{"compound": "Mo5NbCN5", "space_group": "Pm", "method": "PBEsol", "D(E) averaged from about 0.4 eV below to about 0.4 eV above EF [states/eV per atom]": 0.428}
{"compound": "Sn2Mg2Sr", "space_group": "P4/nmm", "method": "HSE06", "D(E) averaged from about 0.4 eV below to about 0.4 eV above EF [states/eV per atom]": 0.188}
{"compound": "Ru4NiAl5", "space_group": "P4/mmm", "system": "Fe substituting for Ni, 1 in 4", "method": "r²SCAN", "D(E) averaged from about 0.4 eV below to about 0.4 eV above EF [states/eV per atom]": 0.585, "spin polarization near the Fermi level [%]": -0.21, "largest atomic spin magnetic moment [Bohr magnetons]": 2.642}
{"compound": "AlBa2", "space_group": "P-62m", "system": "Sn_Al (3-fold site), 16.7% Sn", "method": "LDA", "D(E) averaged from about 0.4 eV below to about 0.4 eV above EF [states/eV per atom]": 1.166}
{"compound": "ordered Hf0.75Ti0.25Bi", "space_group": "Pmmn", "method": "LDA", "D(E) averaged from about 0.4 eV below to about 0.4 eV above EF [states/eV per atom]": 0.820}
{"compound": "Cu6AlGe", "space_group": "P4/mmm", "method": "PBEsol", "D(E) averaged from about 0.4 eV below to about 0.4 eV above EF [states/eV per atom]": 0.301, "mixing enthalpy with respect to Pm-3m Cu3Ge and Pm-3m Cu3Al [meV atom⁻¹]": 4.441}
{"compound": "PbSr2Ge2", "space_group": "Cmmm", "method": "HSE06", "D(E) averaged from about 0.4 eV below to about 0.4 eV above EF [states/eV per atom]": 0.311}
{"compound": "Sr2MgGa7", "space_group": "P-4m2", "system": "neutral Ga vacancy (site 4 of 5), 30-atom cell", "method": "r²SCAN", "D(E) averaged from about 0.4 eV below to about 0.4 eV above EF [states/eV per atom]": 0.302}
{"compound": "ordered Zr0.5Ti0.5N", "space_group": "P-3m1", "system": "neutral V_N (next to 3 Ti and 3 Zr), 32-atom cell", "method": "PBEsol", "D(E) averaged from about 0.4 eV below to about 0.4 eV above EF [states/eV per atom]": 0.380}
{"compound": "NiPd3Sb8", "space_group": "R-3", "system": "neutral Sb_i, 24-atom cell", "method": "HSE06", "D(E) averaged from about 0.4 eV below to about 0.4 eV above EF [states/eV per atom]": 0.322}
{"compound": "ZrTaS4", "space_group": "P2/m", "system": "neutral Ta_i, 24-atom cell", "method": "HSE03+SOC", "D(E) averaged from about 0.4 eV below to about 0.4 eV above EF [states/eV per atom]": 0.405}
{"compound": "La2Mg6Si3", "space_group": "P31m", "method": "HSE06", "D(E) averaged from about 0.4 eV below to about 0.4 eV above EF [states/eV per atom]": 0.148}
{"compound": "L12 Fe3Ge", "method": "optPBE-vdW", "D(E) averaged from about 0.4 eV below to about 0.4 eV above EF [states/eV per atom]": 0.943, "spin polarization near the Fermi level [%]": -48.12, "largest atomic spin magnetic moment [Bohr magnetons]": 2.177, "measured": "ordered moment 2.2 μB (for Fe, by magnetisation measurements)"}
{"compound": "Sr4Zn", "space_group": "Pm-3m", "method": "PBEsol", "D(E) averaged from about 0.4 eV below to about 0.4 eV above EF [states/eV per atom]": 1.366}
{"compound": "ordered TaMoS3.5Te0.5", "space_group": "P3m1", "system": "neutral V_Mo (site 2 of 2), 36-atom cell", "method": "LDA", "D(E) averaged from about 0.4 eV below to about 0.4 eV above EF [states/eV per atom]": 0.464}
{"compound": "ordered Hf0.25Zr0.75RuCo4", "space_group": "P-43m", "method": "PBEsol", "D(E) averaged from about 0.4 eV below to about 0.4 eV above EF [states/eV per atom]": 1.296, "spin polarization near the Fermi level [%]": -46.08, "largest atomic spin magnetic moment [Bohr magnetons]": 1.443, "mixing enthalpy with respect to F-43m ZrRuCo4 and F-43m HfRuCo4 [meV atom⁻¹]": -0.055}